Simulation summary

Formula; Symmetry; System; Method; Remark; Longitudinal speed of sound in a polycrystal [km/s]; Transverse speed of sound in a polycrystal [km/s]; Elastic Debye temperature [K]; lab value
Li3Ag; I4/mmm; -; DFT (PBEsol); -; 3.578; 1.775; 234.8; -
Fe₃NRh; Pm3̄m, No. 221; -; DFT (PBE); doubtful; 6.008; 2.973; 441.2; -
cubic Cd₂O₄Sn; -; -; MACE-MPA-0 (machine-learned potential); -; 4.859; 2.246; 309.6; -
HfCuAl; F-43m; -; DFT (PBEsol); doubtful; 5.175; 2.806; 360.2; -
normal spinel Mg2TiO4; Fd-3m; -; PET-OMat-S (machine-learned potential); -; 8.340; 4.521; 678.5; longitudinal speed of sound = 8.48 km/s (spinel, polycrystal), transverse speed of sound = 4.67 km/s (spinel, polycrystal)
β-CSi; -; -; revPBE; -; 12.17; 7.767; 1154; "longitudinal speed of sound = 11.2 km/s (cubic), Debye temperature = 1200 K (3C, 300 K); CSi (phase not stated): transverse speed of sound = 7.8 km/s (ceramic, armour-grade tile, density 3.154 g/cm3, ultrasonic)"
CsCl-type MnRh; -; -; MACE-MPA-0 (machine-learned potential); -; 5.650; 2.896; 399.2; -
fcc Cu; -; -; DFT (PBEsol); doubtful; 5.239; 2.568; 383.3; longitudinal speed of sound = 5.01 km/s (298 K), transverse speed of sound = 2320 m/s (A1 (fcc)), Debye temperature = 340 K (approximate value)
PtTi₂V; Fm3̄m, No. 225; -; PET-OMat-S (machine-learned potential); -; 4.884; 2.341; 316.5; -
CoTi; Pm3̄m, No. 221; -; PET-OMat-S (machine-learned potential); not the ground state; 5.849; 3.046; 428.8; Debye temperature = 400 K (from elastic constants, quoted from Siethoff)
NaCl-type BiLa; -; cell parameters taken from LaSb; MACE-MPA-0 (machine-learned potential); -; 3.409; 1.934; 195.1; unstrained BiLa (NaCl type, Fm-3m): Debye temperature = 179 K (calorimetric, extrapolated to 0 K)
B1 InN; -; -; DFT (PBEsol); -; 6.104; 3.497; 498.5; InN (P63mc): Debye temperature = 660 K (298 K)
SnSi3C4; Cm; -; GFN1-xTB (tight binding); -; 8.805; 5.085; 739.7; -
O₇Pb₂V₂; Fd3̄m, No. 227; -; PET-MAD-S 1.6 (machine-learned potential); -; 5.380; 2.747; 397.8; -
fcc Fe; Fm-3m; -; DFT (PBEsol); "not the ground state; doubtful"; 7.683; 4.496; 691.4; "Fe (Im-3m): longitudinal speed of sound = 5.85 km/s (293 K, isotropic solid), transverse speed of sound = 3240 m/s (298 K, Armco iron); Fe (α, Im-3m): Debye temperature = 470 K"
Lu₂S₄Zn; Fd3̄m, No. 227; -; MACE-MPA-0 (machine-learned potential); -; 4.380; 2.296; 269.9; -
cubic Laves phase HfZn₂; -; -; MACE-MPA-0 (machine-learned potential); -; 4.217; 2.388; 310.9; Debye temperature = 289 K (calorimetric, low-temperature thermal measurement)
ZnIn; C2/m; -; DFT (PBEsol); -; 3.258; 1.551; 191.1; -
BH₄InS; F4̄3m, No. 216; -; PET-MAD-S 1.6 (machine-learned potential); -; 3.923; 0.697; 110.5; -
SrCaSn2O6; Fm-3m; -; MACE-MPA-0 (machine-learned potential); -; 6.793; 3.887; 537.8; -
rock-salt AsGa; -; -; PET-MAD-S 1.6 (machine-learned potential); -; 4.502; 2.365; 295.8; "AsGa (F-43m): longitudinal speed of sound = 5150 m/s, transverse speed of sound = 3.35 km/s (single crystal, 300 K, piezoelectrically active shear mode); AsGa (zincblende, F-43m): Debye temperature = 346 K (from elastic constants)"
B1 NZr; -; -; CHGNet 0.3.0 (machine-learned potential); -; 6.318; 2.598; 379.4; Debye temperature = 515 K (B1, calorimetric, computed per mole of metal atoms only, low-temperature specific heat)
Rh; Fm3̄m, No. 225; -; SevenNet-0 (machine-learned potential); -; 5.298; 2.287; 317.3; longitudinal speed of sound = 6 km/s (polycrystal), transverse speed of sound = 3.64 km/s (polycrystal), Debye temperature = 512 K (compiled low-temperature limit)
zinc-blende HgTe; -; -; DFT (PBEsol); -; 2.774; 1.334; 137.0; longitudinal speed of sound = 2.76 km/s (298 K), Debye temperature = 143 K (cubic)